When cubic ordered BaZr₀.₅Ti₀.₅O₃ (Fm3̄m) (+1% uniaxial strain along [001]) is calculated with DFT (LDA), the atomic volume is 13.3 A^3/atom.
We ran DFT (PBE) on wurtzite InN (P63mc) and found that its atomic volume is 16.0 A^3/atom. In the lab, it shows a volume of 15.39 Å³/atom (diffraction).
We ran DFT (r2SCAN) on Ag3ClBr2 (P-3m1) and found that its atomic volume is 23.2 A^3/atom.
We ran PET-MAD-S 1.6+D3(BJ) (machine-learned potential) on Li5NCl2 (R-3m) (at 12 GPa) and found that its atomic volume is 10.7 A^3/atom.
When orthorhombic In₇Au₄Sb (Amm2) (at 3 GPa) is calculated with PET-OMAD-S (machine-learned potential), the atomic volume is 22.6 A^3/atom.
When cubic GaNi₂Ru (Fm3̄m) (at 8 GPa) is calculated with PET-OMat-S (machine-learned potential), the atomic volume is 12.0 A^3/atom.
When wurtzite GaAs (P63mc) (-2% biaxial strain in the (10-10) plane) is calculated with Tersoff (force field), the atomic volume is 22.0 A^3/atom. As measured, unstrained GaAs (F-43m) has a volume of 22.59 Å³/atom (diffraction).
When tetragonal ReHfBa₂O₆ (P4/mmm) is calculated with SevenNet-l3i5 (machine-learned potential), the atomic volume is 14.2 A^3/atom.
When orthorhombic Cd₄Au (Ccce) is calculated with PET-MAD-S 1.6 (machine-learned potential), the atomic volume is 22.6 A^3/atom.
When rhombohedral SnTiO₄ (R3̄m) is calculated with DFT (PBEsol), the atomic volume is 10.1 A^3/atom.
When TaSi2C3 (P3m1) (+1.5% uniaxial strain along [0001]) is calculated with PET-OMAD-S (machine-learned potential), the atomic volume is 11.7 A^3/atom.
We ran DFT (PBEsol) on monoclinic In₇Cu₂Ag₂Au (P2) (-2% biaxial strain in the (001) plane) and found that its atomic volume is 19.6 A^3/atom.
We ran PET-OMat-S (machine-learned potential) on monoclinic ordered Ta₀.₂₅Nb₀.₇₅As₀.₅P₀.₅ (Cm) (-0.8% uniaxial strain along [010]) and found that its atomic volume is 16.9 A^3/atom.
We ran SevenNet-l3i5 (machine-learned potential) on trigonal ordered Ti₀.₅Hf₀.₅C (P3m1) and found that its atomic volume is 13.7 A^3/atom.
When MgCoGeO4 (Pnma) is calculated with PBE+U, the atomic volume is 11.3 A^3/atom.
We ran DFT (r2SCAN) on Ga2O3 (R3m) and found that its atomic volume is 10.2 A^3/atom. When Ga2O3 (C2/m) is measured, the volume is 10.44 Å³/atom (273 K, diffraction).
When rhombohedral KNbO3 (R3m) is calculated with rSCAN, the atomic volume is 12.9 A^3/atom. Experimentally, KNbO3 (P4mm) has a volume of 12.98 Å³/atom (diffraction).
When monoclinic SnTaSe₄ (P2/m) is calculated with rev-vdW-DF2, the atomic volume is 25.0 A^3/atom.
When hexagonal BiPtEu (P6̄m2) (at 2 GPa) is calculated with MACE-MPA-0 (machine-learned potential) (remark: doubtful: it relaxed to a cell whose proportions differ from the given one's by over 8%), the atomic volume is 26.0 A^3/atom.
When MoP (P63/mmc) (+3% biaxial strain in the (0001) plane) is calculated with SevenNet-l3i5 (machine-learned potential), the atomic volume is 14.9 A^3/atom. In the lab, unstrained MoP (P-6m2) shows a volume of 14.35 Å³/atom (diffraction).
We ran DFT (PBEsol) on hexagonal SnAgAu₂ (P6̄m2) and found that its atomic volume is 21.1 A^3/atom.
We ran rigid-ion Morse (force field) on monoclinic ordered Sn₀.₅Ge₀.₅O₂ (P2₁/c) (+0.75% biaxial strain in the (100) plane) and found that its atomic volume is 10.7 A^3/atom.
When manganosite (manganese(II) oxide) is calculated with RPBE (remark: not the ground state), the atomic volume is 11.6 A^3/atom. In the lab, it shows a volume of 10.97 Å³/atom (diffraction).
We ran DFT (r2SCAN) on monoclinic SnSi₂O₆ (C2) and found that its atomic volume is 14.0 A^3/atom.
When α-VSO₅ (no spin) is calculated with DFT (PBEsol), the atomic volume is 11.5 A^3/atom. In experiments on VSO5 (P4/n), the volume is 11.48 Å³/atom (diffraction).
When PdNiBi2 (Amm2) is calculated with DFT (PBE), the atomic volume is 20.7 A^3/atom.
When tetragonal AuLiSb (P4/nmm) is calculated with PET-OMAD-S (machine-learned potential), the atomic volume is 21.9 A^3/atom.
When 3R-tungsten disulfide (R3m) (+2% biaxial strain in the (10-10) plane) is calculated with SevenNet-l3i5+D3(BJ) (machine-learned potential), the atomic volume is 17.8 A^3/atom. In experiments on unstrained WS2 (R3m), the volume is 17.74 Å³/atom (diffraction).
When trigonal TiCe₂O₆ (P3̄m1) is calculated with DFT (PBEsol), the atomic volume is 11.8 A^3/atom.
We ran DFT (PBE) on tetragonal GeTi₃O₈ (P4̄m2) and found that its atomic volume is 11.6 A^3/atom.
When CaHfCu7Hg3 (Pm) is calculated with MACE-MPA-0 (machine-learned potential), the atomic volume is 17.1 A^3/atom.
We ran MACE-MPA-0 (machine-learned potential) on orthorhombic Pt₃Zn₃Si₂ (Pmmm) (at 8 GPa) and found that its atomic volume is 13.7 A^3/atom.